PET-OMAD-S (machine-learned potential) run on HfTi2N3 (Immm), (010) facet, 6.5 Å thin film finished: surface formation energy = 1.39 J m-2
LDA run on CoNi3Ag4Cu8 (P3m1) (remark: doubtful: it includes the strain energy of another functional's geometry) finished: ΔE_mix vs. P3m1 CoAgCu2 and P3m1 NiAgCu2 = 9.100 meV per atom
r²SCAN run on PdSi, film, in (100) orientation,, ≈11 Å thick, Si → Ge substitution at the outermost Si sites finished: calculated energy band gap = 0.00 eV
r²SCAN run on epsilon-Cu3Sn (Pmmn), (100) facet, 6.4 Å thin film finished: WF = 4.66 eV
GGA-PBEsol run on ordered Al0.75Ga0.25Te0.75Se0.25 (Immm) finished: mean atomic volume = 23.3 A^3/atom
GGA-PBEsol run on Hf2Ag (I4/mmm), (001) facet, 5.9 Å thin film finished: electronic DOS in a window of about ±0.2 eV centered on the Fermi energy = 2.096 states/eV per atom
HSE06@PBE run on ordered Mg0.5Zn0.5Cl2 (C2/m) finished: calculated smallest direct gap = 5.913 eV
GGA-PBEsol run on A15 Cr3Ge, vanadium substitutional on Cr, x_V = 8.33% finished: a = 4.541 Å, doped-site bond distance d_avg, averaged over the 14 nearest neighbours = 2.643 Å, change in cell volume per atom = 0.810 %
r²SCAN run on LiMnAs (P4/nmm) finished: electronic DOS in a window of about ±0.4 eV centered on the Fermi energy = 0.031 states/eV per atom, largest local spin magnetic moment μ_spin = 3.784 μ_B; vs experiment: ordered moment = 3.72 μB (tetragonal, antiferromagnetic, for Mn, 1.6 K, neutron powder diffraction)
GGA-PBE run on Ba2BiTaO6 (C2/m), (010) facet, 9.1 Å thin film finished: calculated energy band gap = 1.01 eV; vs experiment: Ba2BiTaO6 (R-3): band gap = 3.2 eV (film, 40 nm, optical absorption)
SCAN run on In2AlAs2Sb (Imm2), (100) facet, 8.7 Å thin film (remark: doubtful: it includes the strain energy of another functional's geometry) finished: surface formation energy = 0.55 J m-2
WC run on CdZnSe2 (R3m), (11-20) surface, 4.1 Å film finished: conduction band minimum below the vacuum level = 3.50 eV
GGA-PBEsol run on Al2O3 (R-3), (11-20) surface, 4.8 Å film finished: average nearest-neighbour interatomic distance = 1.770 Å, slab thickness d between the centres of the outermost atoms = 4.120 Å, minimum distance between any two atoms = 1.706 Å
r²SCAN run on thortveitite-type Mg2As2O7 (C2/m), (110) facet, 15.5 Å thin film (remark: doubtful: the cells may differ in a second way, such as a distortion that only some of them made, so their differences needn't come from the stated change) finished: conduction band minimum below the vacuum level = 4.26 eV
LDA run on CuBi2 (I4/mcm) (remark: doubtful: it includes the strain energy of another functional's geometry) finished: formation energy = 0.19 eV per atom
PBE0@PBE run on ordered Sn0.5Ge0.5SSe (Pm), isolated sheet, 2-layer stack (remark: doubtful) finished: conduction band minimum below the vacuum level = 4.97 eV
revPBE run on rock salt MgSe (Fm-3m), (001) facet, 13.6 Å thin film finished: surface formation energy = 0.25 J m-2
HSE run on Pb3SSeTe (I4mm), (100) surface, 8.7 Å film finished: valence band maximum below the vacuum level = 4.95 eV
PBE+D3(BJ) run on ordered WS1.5Se0.5 (Pm), isolated sheet, layer number N = 1 finished: valence band maximum below the vacuum level = 5.50 eV
GGA-PBEsol run on Heusler Ni2MnSn (Fm-3m) finished: mean atomic volume = 13.2 A^3/atom; vs experiment: volume = 13.91 Å³/atom (diffraction)
r²SCAN run on CdSn5S6 (Pm), neutral Sn vacancy (site 4 of 5), 24-atom cell finished: calculated maximum gap around the Fermi energy = 0.490 eV, calculated highest occupied to lowest unoccupied eigenvalue gap = 0.000 eV
PET-OMat-S (machine-learned potential) run on GeSb2Te4 (R3m), isolated sheet, layer number N = 1 (remark: doubtful: it includes the strain energy of another functional's geometry) finished: formation energy = -0.10 eV per atom
HSE run on CdHgTe2 (R3m), (11-20) surface, 9.4 Å film finished: conduction band minimum below the vacuum level = 3.95 eV
GGA-PBEsol run on BaSn (Cmcm) finished: formation energy = -0.74 eV per atom